Computed values

Calculations on Ba₂SeTe (#123) with MS2 yield a calculated Eg of 2.01 eV.

Calculations on ZrMoAl6 (P4/mmm) with PBEsol+DMFT yield a calculated Eg of 0.00 eV.

Calculations on B₂PAs (#26) ((001) in-plane biaxial strain of +1.2%) with MN12-SX yield a calculated Eg of 1.37 eV.

With MS0, we obtain for Cd₂Ir (#225) a calculated Eg of 0.00 eV.

Calculations on ScYF₆ (#225) with PBEsol yield a calculated Eg of 6.85 eV.

In experiments on GaP (P63mc), the band gap is 2.19 eV (nanostructure, film, 10 K, photoluminescence excitation). With GW (G0W0@PBE), we obtain for wurtzite GaP a calculated Eg of 2.02 eV.

With HSE06, we obtain for Hg₄MgSTe₄ (#119) a calculated Eg of 0.50 eV.

With HSEsol, we obtain for Ga₃AlPd₄Y₂ (#38) a calculated Eg of 0.00 eV.

Calculations on Sc2CuAgSe4 (Cm) with HISS yield a calculated Eg of 2.25 eV.

When unstrained HfO2 (monoclinic, P21/c) is measured, the band gap is 5.7 eV. Calculations on baddeleyite-type HfO₂ ((010) in-plane biaxial strain of +2%) with HLE17 yield a calculated Eg of 4.48 eV.

Calculations on Al₃Pd₃Ag (#44) with r2SCAN yield a calculated Eg of 0.00 eV.

Calculations on PdNb₆Mo (#139) with r2SCAN yield a calculated Eg of 0.00 eV.

Calculations on InGaSb2O8 (P-1) with HSE12s yield a calculated Eg of 3.63 eV.

With HSE06, we obtain for TaCu (Pnma) (on the lattice of TaIr) a calculated Eg of 0.00 eV.

With HSE06, we obtain for ErTlTe₂ (#166) (remark: not the ground state; doubtful: the run may have ended in a false, metastable or unconverged electronic or spin state) a calculated Eg of 0.00 eV.

With mBEEF, we obtain for pyrochlore Ti₂Lu₂O₇ (-0.5% [001] uniaxial strain) a calculated Eg of 3.15 eV.

Calculations on GaCu₂TiLa (#119) (lattice parameters set to LaTiIr₂Ga values) with PBEsol yield a calculated Eg of 0.00 eV.

Calculations on VNi2Si2 (I4/mmm) with HISS yield a calculated Eg of 0.00 eV.

Calculations on GaCdCuS₃ (#8) ((001) in-plane biaxial strain of +1.5%) with HSE06 yield a calculated Eg of 1.38 eV.

Calculations on ZnCu₂SiS₂Te₂ (#5) ((001) in-plane biaxial strain of +0.75%) with HSE06 yield a calculated Eg of 1.79 eV.

As measured, GaN (adamantine) has a band gap of 3.4 eV (300 K). With revPBE0, we obtain for GaN (P42/mnm) a calculated Eg of 3.92 eV.

Calculations on Ga2S2Se (Cc) (-2% biaxial strain in the (001) plane) with r2SCAN yield a calculated Eg of 2.22 eV.

As measured, Al0.75Ga0.25N (alloy, wurtzite, P63mc) has a band gap of 5.25 eV (film, 300 K, deep-UV photoluminescence). With HSE06, we obtain for Al₃GaN₄ (#115) ((100) in-plane biaxial strain of +2%) a calculated Eg of 4.29 eV.

Calculations on TlNa₄I₅ (#71) with rev-vdW-DF2 yield a calculated Eg of 3.04 eV.

With r2SCAN-L, we obtain for GaZr₂Sb₃ (#115) (applied [100]–[001] shear of +2.4%) a calculated Eg of 0.00 eV.

In the lab, Ga2Se3 (β, Cc) shows a band gap of 2.04 eV (77 K, indirect, electroabsorption). Calculations on Ga2Se3 (Cm) with HSE06 yield a calculated Eg of 1.66 eV.

As measured, unstrained InNi3 (P63/mmc) has a band gap of 0 eV (a metal, no gap). With r2SCAN, we obtain for Ni3Sn-type InNi₃ (-2.4% [11̄00] uniaxial strain) a calculated Eg of 0.00 eV.

Calculations on RuNi2Si3 (P4/mmm) with PBEsol yield a calculated Eg of 0.00 eV.

With evGW0@r2SCAN, we obtain for Al₂Ga₃AsSb₄ (#44) (-1.5% [010] uniaxial strain) a calculated Eg of 1.21 eV.

Calculations on GaSrBaGe (#38) with HSE06 yield a calculated Eg of 0.00 eV.

Calculations on Rh6SnSb (Fm-3m) with mBEEF yield a calculated Eg of 0.00 eV.

With r2SCAN, we obtain for InSc₂YN₄ (#119) a calculated Eg of 1.18 eV.